Simulation summary

Q: What does r²SCAN give for TiMoN (I-4m2) (-1.6% biaxial strain in the (001) plane)?
A: The unit-cell edge length a is 4.178 Å, the unit-cell edge length c is 8.071 Å, the theoretical density is 7.442 g/cm^3, the average nearest-neighbour interatomic distance is 2.091 Å, the min. Mo–1NN distance is 2.091 Å and the maximum first-shell Mo–neighbour separation r_max is 2.112 Å.

Q: What does GGA-PBEsol give for GeSc2SeTe3 (Imm2) (-2.25% biaxial strain parallel to (100), zero out-of-plane strain)?
A: The strain energy is 14.06 meV/atom and the mean biaxial stress (tension positive) is -3.860 GPa.

Q: What does GGA-PBE give for LaSc2S4I (P4/mmm)?
A: The bulk modulus B is 52 GPa.

Q: What does PBE+D3(BJ) give for Hf3SnS8 (P2/m)?
A: The V/N is 21.9 Å³ per atom.

Task: estimate the GGA-PBE result for Nb3VCN3 (Pmm2).
Answer: average DOS within approximately ±0.2 eV of the Fermi level 0.558 states/eV per atom

Q: What does vdW-DF-cx give for CsSrF3 (R-3c)?
A: The V/N is 21.4 Å³ per atom.

Q: What does optB88-vdW give for Cd2SeTe (P-4m2)?
A: The lowest ω_opt(Γ) (< 0 if imaginary) is 24.78 1/cm.

Task: estimate the GGA-PBEsol result for LiF (F-43m) (at 6 GPa).
Answer: V/N 9.1 Å³ per atom
When LiF (Fm-3m) at ambient pressure is measured, the volume is 8.17 Å³/atom (diffraction).

Task: estimate the WC result for BaSrHf2O6 (Amm2).
Answer: CBM effective mass 0.45 mₑ

Q: What does revTPSS give for Zr3NbC4 (R-3m)?
A: The average DOS within approximately ±0.2 eV of the Fermi level is 0.268 states/eV per atom.

Q: What does DFT-LDA give for Sn2HfGeP4 (Cm)?
A: The enthalpy of formation is 0.00 eV per atom.

Task: estimate the GGA-PBEsol result for Nb3Sn (Pm-3m).
Answer: V/N 18.1 Å³ per atom
Experiment gives Nb3Sn (Pm-3n) a volume of 18.49 Å³/atom (diffraction).

Q: What does GGA-PBEsol give for Pb3Zr2S7 (I4/mmm)?
A: The calculated lowest direct bandgap is 0.966 eV.

Task: estimate the GGA-PBEsol result for In3AlN4 (Pm) (-1.5% biaxial strain in the (100) plane).
Answer: V/N 13.8 Å³ per atom

Q: What does GGA-PBEsol give for Ga2AlInAsBi3 (Cm) (under uniaxial strain of +1% in the [010] direction) (remark: doubtful)?
A: The average DOS within approximately ±0.2 eV of the Fermi level is 0.074 states/eV per atom.

Q: What does GGA-PBEsol give for Sr2HfSnO6 (P4/mmm)?
A: The CBM effective mass is 0.32 mₑ.

Q: What does HSE06@PBE give for LiBiZr2S6 (Pmm2)?
A: The calculated lowest direct bandgap is 2.559 eV.

Task: estimate the PET-OMAD-S (machine-learned potential) result for PbMgSSe (P-6m2) (remark: doubtful: it includes the strain energy of another functional's geometry).
Answer: enthalpy of formation -0.67 eV per atom

Task: estimate the rev-vdW-DF2 result for Na2MoO4 (Fd-3m) (under uniaxial strain of +1% in the [001] direction).
Answer: hole conductivity effective mass (directional harmonic mean) 5.470 mₑ

Q: What does GGA-PBEsol give for GeSi3O8 (P321)?
A: The V/N is 16.3 Å³ per atom.

Task: estimate the DFT-LDA result for NbW2C2N (P3m1) (biaxially strained by +2% in the (0001) plane).
Answer: V/N 10.7 Å³ per atom

Task: estimate the r²SCAN result for Pb3Zr2SnO9 (Pm).
Answer: CBM effective mass 0.39 mₑ

Q: What does GGA-PBE give for CaNi3Ge7 (R-3c)?
A: The highest spin moment of any atom is 0.000 μB.

Task: estimate the GGA-PBE result for Al6P5As (Pm).
Answer: calculated energy band gap 1.37 eV